Simulation summary

When unstrained FeAs (Pnma) is measured, the band gap is 0 eV (metallic, no gap). According to DFT (PBE), MnP-type FeAs (Pnma) (-1.2% biaxial strain in the (010) plane) has a theoretical band gap E_g of 0.00 eV.
At the PBE0 level, Pb3 S4 Sn1 (P4/mmm) (+1.6% isotropic strain within the (110) plane) shows a theoretical E_g (direct) of 0.340 eV.
At the MACE-MPA-0 (machine-learned potential) level, Fe1 Li2 O2 (P-3m1) (remark: without LO-TO splitting) shows a maximum zone-center phonon frequency (no LO-TO splitting) of 545 cm^-1.
At the SevenNet-0 (machine-learned potential) level, Ge3 Mo1 Si3 W2 (Cm) (uniaxially strained by -1.5% along [001]) shows an atomic volume of 14.5 Å3/atom.
At the DFT (PBEsol) level, C1 Si1 Sn1 Zr1 (P3m1) shows a near-Fermi-level density of states (DOS, window half-width ≈ 0.2 eV) of 0.403 states/eV per atom.
According to DFT (PBEsol), AuCu3-type ScIn3 (Pm-3m) (+2% isotropic strain within the (001) plane) has a density ρ of 7.154 g/cm3, an average nearest-neighbour interatomic distance of 3.156 Å, a minimum distance from In to its nearest neighbors of 3.156 Å, a largest In–ligand distance in the first coordination shell of 3.210 Å and a strain perpendicular to the (001) plane of -1.438 %.
At the PW91 level, a two-dimensional crystal of Bi1 S1 Sb1 Te2 (remark: doubtful) shows a valence band maximum below the vacuum level of 5.32 eV.
According to PBE+D3(BJ), Al1 Ga3 N3 P1 (P3m1) (+0.75% isotropic strain within the (0001) plane) has a near-Fermi-level density of states (DOS, window half-width ≈ 0.2 eV) of 0.059 states/eV per atom.
At the DFT (PBEsol) level, Hf1 O8 Ti1 V2 (Pm) (+2.4% isotropic strain within the (010) plane) shows a largest O–ligand distance in the first coordination shell of 2.122 Å.
At the LAK level, Al1 O3 Sc1 (R3c) (remark: doubtful) shows an electron effective mass m* of 3.71 mₑ.
At the DFT (PBE) level, Zn8S2Se3Te3 (Pm) shows an atomic volume of 24.9 Å3/atom.
At the DFT (PBE) level, CoNi3Si4 (Pm) shows an atomic volume of 12.2 Å3/atom.
At the DFT (PBEsol) level, Mg7 Pb1 Se6 Te2 (Amm2) (uniaxially strained by +1.2% along [001]) shows a largest Se–ligand distance in the first coordination shell of 2.606 Å and a mean transverse normal strain of -0.512 %.
According to DFT (PBE), Bi1 Ga1 Nb1 (Cc) has a near-Fermi-level density of states (DOS, window half-width ≈ 0.4 eV) of 0.576 states/eV per atom.
According to optB88-vdW, Ba3 O9 Ti2 Zr1 (P4/mmm) has an electron effective mass m* of 0.65 mₑ.
At the HSE06@PBE level, Ag1 I6 K2 Sb1 (Fm-3m) shows a theoretical band gap E_g of 0.90 eV.